DFT results

1. Y3Si6N11 (P4bm), uniaxial strain ε = +2% along [001]: mBJ conduction-band effective mass 0.95 m0
2. SnSi5C6 (Pm): GFN1-xTB (tight binding) conduction-band effective mass 0.42 m0
3. CdSnZnO3 (Pmm2): revTPSS conduction-band effective mass 0.39 m0
4. Al5P4As (I-4), -1% biaxial strain in the (001) plane: DFT-PBE conduction-band effective mass 0.32 m0
5. Zr2TiGeO8 (Cm), (100) in-plane biaxial strain of +1%: DFT-r2SCAN conduction-band effective mass 1.48 m0
6. BaSnZr2O6 (Cmcm): DFT-r2SCAN conduction-band effective mass 0.67 m0
7. Zn2AsI (R3m): vdW-DF-C09 conduction-band effective mass 0.10 m0
8. H2ZrMoO6 (R-3): DFT-r2SCAN conduction-band effective mass 0.68 m0
9. In2SeS (R3m): PBE+D3(BJ) conduction-band effective mass 0.10 m0
10. Mg2ZnO3 (P-3m1), uniaxial strain ε = -1.6% along [0001]: r2SCAN+D4 conduction-band effective mass 0.34 m0
11. NaCl-type sodium iodide: DFT-PBEsol conduction-band effective mass 0.26 m0
12. ZrPtS4 (P2/c), at 4 GPa: PBE+D3(BJ) conduction-band effective mass 0.94 m0
13. Ge2SiN4 (Cc): optB88-vdW conduction-band effective mass 0.31 m0
14. cubic thoria, (001) in-plane biaxial strain of +2%: DFT-PBEsol (remark: doubtful) conduction-band effective mass 1.38 m0
15. ZrMoO5 (Pm), (010) in-plane biaxial strain of +0.5%: DFT-PBE (remark: doubtful: the k-points may have missed a band edge, or a crossing of bands) conduction-band effective mass 0.74 m0
16. Y2TaNbO8 (P2): DFT-PBEsol conduction-band effective mass 2.61 m0
17. TlScZr2O6 (Amm2): DFT-PBE (remark: doubtful) conduction-band effective mass 1.08 m0
18. GaBP2 (P3m1), +1.6% (0001) biaxial strain, out-of-plane dimension fixed: GLLB-SC conduction-band effective mass 0.33 m0
19. rock-salt SrTe (Fm-3m), -1.6% biaxial strain in the (001) plane: DFT (LDA) (remark: doubtful) conduction-band effective mass 0.31 m0
20. LiMnRhO4 (Imma), -1% uniaxial strain along [100]: DFT-PBEsol (remark: doubtful: the gap is so narrow that the bands may be inverted) conduction-band effective mass 1.13 m0
21. Al2ScN3 (P3m1), uniaxial strain ε = +1.5% along [1-100]: vdW-DF2 conduction-band effective mass 0.81 m0
22. CuI (P3m1), -1% biaxial strain in the (0001) plane: GLLB-SC conduction-band effective mass 0.23 m0; vs observed: unstrained CuI (F-43m): electron mass 0.3 m_e (quoted handbook value)
23. spinel Y2CdS4 (Fd-3m), (001) in-plane biaxial strain of -0.5%: DFT-PBEsol conduction-band effective mass 0.22 m0
24. TaNbN2 (Imm2): DFT-PBEsol conduction-band effective mass 0.46 m0
25. Sr2AlNbO6 (P4/mmm), -2% biaxial strain in the (100) plane: DFT (LDA) conduction-band effective mass 0.39 m0
26. lithium scandium tetrafluoride (R-3m): DFT-r2SCAN (remark: doubtful) conduction-band effective mass 7.87 m0
27. K2ZnZrS4 (F-43m): DFT-PBE conduction-band effective mass 0.50 m0
28. Sn3Ge3Si6N16 (P1), (010) in-plane biaxial strain of -1.5%: DFT-PBEsol conduction-band effective mass 0.34 m0
29. Cs2Se3 (Cmc21): DFT (LDA) conduction-band effective mass 0.47 m0
30. cubic calcium zirconium oxide, in the SrZrO3 lattice: TPSS conduction-band effective mass 0.53 m0
31. Bi2TiMoO8 (C2): DFT-PBE (remark: doubtful) conduction-band effective mass 1.52 m0
32. TiSiC2 (P3m1), (0001) in-plane biaxial strain of +1%: DFT-PBEsol conduction-band effective mass 0.87 m0